Simulation summary

| Formula | Symmetry | System | Method | Remark | Result | measured |
|---|---|---|---|---|---|---|
| Co5Ni | Cmmm | - | PBEsol | without LO-TO splitting | top zone-centre optical mode 271 cm^-1 | - |
| C3H3N7O3 | P-1 | -1.6% biaxial strain in the (100) plane | CAM-B3LYP | - | theoretical VBM–CBM gap 7.4 eV | - |
| MnGa2Se4 | I-4 | +0.5% uniaxial strain along [001] | LDA | - | theoretical VBM–CBM gap 0.7 eV | unstrained MnGa2Se4 (I-4): band gap = 2.5 eV (single crystal, 298 K, optical absorption edge) |
| As2SnTeSe4 | P1 | in the Sb2SnTeSe4 lattice | GW (G0W0 from HSE06) | - | theoretical minimum vertical band gap 2.131 eV | - |
| Y2Cu2In | P4/mbm | +1.6% uniaxial strain along [110] | PBEsol | - | DOS within ~0.2 eV of EF 0.768 states/eV per atom; total energy per atom referenced to zero strain 1.276 meV per atom; uniaxial stress (tension positive) 1.268 GPa | - |
| Cd3Zn2Te4Se | Cm | at 6 GPa | HSE06 | - | electron effective mass 0.12 m0 | - |
| MnHgCl2 | C2/m | - | PBEsol+U | - | theoretical VBM–CBM gap 1.6 eV | - |
| Au9Zn2Cu | Cmmm | - | vdW-DF2 | doubtful: it includes the strain energy of another functional's geometry | formation energy per atom 0.1 eV per atom | - |
| AuCd2InSe4 | I-42m | - | AM05 | - | formation energy per atom -0.4 eV per atom | - |
| Y4AuZn | P4/mmm | (001) in-plane biaxial strain of +1.2% | r2SCAN | - | volume 27 Å³/atom | - |
| Ru6Cu2IrCo6 | Cm | uniaxial ε_[001] = +1.6%, ε⊥ = 0 | r2SCAN | not the ground state | average nearest-neighbor distance 2.593 Å; shortest bond length from Co to its first coordination sphere 2.570 Å; longest center-to-vertex distance in the Co coordination polyhedron 2.659 Å | - |
| Ag2MnSiS4 | I-42m | uud spin arrangement | r2SCAN | - | magnetization M 0.2 μB/atom | - |